formula; symmetry; system; measured; functional; remark; result
tetragonal CsO2; I4/mmm; +1% biaxial strain in the (110) plane; unstrained CsO2 (I4/mmm): volume 24.55 Å³/atom (diffraction); PBEsol; -; atomic volume 22.6 Å³ per atom
rock-salt barium monotelluride; Fm-3m; -; volume 42.62 Å³/atom (diffraction); rSCAN; -; atomic volume 44.3 Å³ per atom
NaCl-type strontium monoxide; -; pressurized to 12 GPa; SrO (NaCl structure, Fm-3m) at ambient pressure: smallest direct gap 5.79 eV (2 K, at X); HSE06@PBE; -; calculated minimum direct band gap 4.950 eV
wurtzite SiGe; P63mc; (0001) biaxial strain, ε = +2.4%; Si0.5Ge0.5 (alloy, amorphous): optical gap 1.45 eV (film, hydrogenated a-Si,Ge:H, about 50 at.% Ge, glow discharge, Tauc plot); LDA; -; calculated energy gap 0.15 eV
tetragonal zirconium(IV) oxide; -; under uniaxial strain of +1% in the [110] direction; "unstrained ZrO2 (P42/nmc): thermal conductivity 2.3 W/(m K) (TZP ceramic); unstrained ZrO2 (tetragonal (Y-TZP), P42/nmc): thermal conductivity 3 W/(m K) (ceramic, yttria-stabilised)"; PBEsol; -; "lowest Γ-point phonon frequency excluding acoustic modes (imaginary reported as negative) 106.3 1/cm; average κ_L at 300 K 5.052 W/(m K); κ_ph(300 K) perpendicular to the c axis 5.605 W/(m K); lattice thermal conductivity parallel to c (300 K) 3.946 W/(m K); average lattice thermal conductivity of the isotopically pure crystal at 300 K 5.068 W/(m K)"
TaN; P-62m; -; -; r²SCAN; -; ρλ along the c-axis 39.26 10⁻¹⁶ Ω m²
NaSbF6; Fm-3m; -; -; HSE06@PBE; -; calculated energy gap 7.71 eV
D022 tantalum trialuminide; I4/mmm; (110) biaxial strain, ε = -3.6%; -; PBEsol; -; relative change in the (110) interplanar spacing 1.288 %
trigonal Al3AsSb2; P3m1; under uniaxial strain of -1.5% in the [0001] direction; -; PET-OMAD-S (machine-learned potential); -; "average κ_L at 300 K 25.66 W/(m K); κ_ph(300 K) perpendicular to the c axis 27.15 W/(m K); lattice thermal conductivity parallel to c (300 K) 22.68 W/(m K); average lattice thermal conductivity of the isotopically pure crystal at 300 K 26.00 W/(m K)"
3R-copper indium oxide; -; -; -; PET-OMAD-S (machine-learned potential); -; compression modulus 132 GPa
hexagonal SiSn; P63mc; -; -; TASK; -; calculated minimum direct band gap 0.837 eV
layered hexagonal scandium(III) nitride; -; -; ScN (Fm-3m): bulk modulus 221 GPa (powder, synchrotron XRD in a diamond anvil cell to 53.9 GPa); PET-MAD-S 1.6 (machine-learned potential); -; compression modulus 155 GPa
wurtzite indium monoarsenide; -; -; InAs (F-43m): Poisson's ratio 0.282 (isotropic average of measured elastic constants), Knoop hardness 380 kgf/mm², or 3.73 GPa (25 g load, orientation-dependent), longitudinal speed of sound 4.35 km/s, transverse speed of sound 2.35 km/s, Debye temperature 248 K; PBEsol; -; "elastic stiffness constant C44 20.94 GPa; ν_VRH 0.301; Vickers hardness H_V from an empirical formula 3.840 GPa; polycrystalline P-wave velocity 4.004 km/s; polycrystalline shear wave velocity 2.135 km/s; Θ_D (elastic) 233.2 K"
tetragonal GaAl2N3; I4/mmm; under uniaxial strain of +1% in the [100] direction; -; PBEsol; -; atomic volume 8.7 Å³ per atom
zinc-blende magnesium selenide; -; -; -; PET-OMAD-S (machine-learned potential); -; "ν_VRH 0.385; polycrystalline P-wave velocity 4.242 km/s; polycrystalline shear wave velocity 1.838 km/s; Θ_D (elastic) 208.2 K"
trigonal GeSi3; P3m1; -1.5% uniaxial deformation along [0001], cell otherwise fixed; -; PBE; -; m_h* (harmonic average over directions) 0.210 m₀
tetragonal TaTiW2; P4/mmm; -; -; r²SCAN; -; formation energy 0.01 eV per atom
trigonal Ge3Si; P3m1; (0001) biaxial strain, ε = -4.5%; -; GFN1-xTB (tight binding); -; atomic volume 22.3 Å³ per atom
cubic InAl3As4; P-43m; -; -; PBEsol; -; "unit-cell edge length a 5.778 angstrom; theoretical density 4.266 g/cm3; avg. NN distance r_NN 2.487 angstrom"
scheelite-type calcium molybdenum oxide; I41/a; -; -; PBEsol; doubtful; m_h* (harmonic average over directions) 2.087 m₀
orthorhombic B2AlNP2; Imm2; -; -; RPBE; doubtful: it includes the strain energy of another functional's geometry; formation energy -0.24 eV per atom
hexagonal Al3BN4; P63mc; -; -; PBEsol; -; "average κ_L at 300 K 97.45 W/(m K); κ_ph(300 K) perpendicular to the c axis 92.27 W/(m K); lattice thermal conductivity parallel to c (300 K) 107.8 W/(m K); average lattice thermal conductivity of the isotopically pure crystal at 300 K 98.07 W/(m K)"
layered lithium cobalt dioxide; -; -; volume 8.04 Å³/atom (298 K, diffraction); PBE; -; atomic volume 8.3 Å³ per atom
AgPt; P-3m1; -; -; PET-OMAD-S (machine-learned potential); -; atomic volume 15.7 Å³ per atom
cubic sodium monosulfide; -; -; -; r²SCAN; -; effective mass of electrons 0.31 m₀
AlB2-type magnesium diboride; P6/mmm; under uniaxial strain of +1.6% in the [0001] direction; "unstrained MgB2 (AlB2 type, P6/mmm): resistivity 10 μΩ cm (300 K, clean sample); unstrained MgB2 (P6/mmm): resistivity 9.6 μΩ cm (polycrystal, 300 K), electron–phonon coupling constant 0.9 (by McMillan's formula, from measured Tc and average phonon energy, mu* = 0.1 assumed)"; PBEsol; doubtful; "ρ_ab (phonon-limited, 300 K) 6.330 μΩ cm; 300 K lattice-scattering resistivity along c 6.300 μΩ cm; electron-phonon coupling parameter 0.612"
rock-salt SrTe; Fm-3m; -; -; WC; -; effective mass of electrons 0.33 m₀
cubic AgAl3; Pm-3m; -; -; EAM (force field); -; atomic volume 16.7 Å³ per atom
rhombohedral ScAlN2; R-3m; -; -; PET-OMAD-S (machine-learned potential); -; compression modulus 226 GPa
cubic potassium metatantalate; -; pressurized to 20 GPa; KTaO3 (Pm-3m) at ambient pressure: volume 12.69 Å³/atom (298 K, diffraction); LDA; -; atomic volume 11.4 Å³ per atom
WSi3C4; P3m1; -; -; PBEsol; -; atomic volume 10.9 Å³ per atom
cubic SbAl3As4; P-43m; -; -; PET-MAD-S 1.6 (machine-learned potential); without LO-TO splitting; highest Γ-point phonon frequency 332 1/cm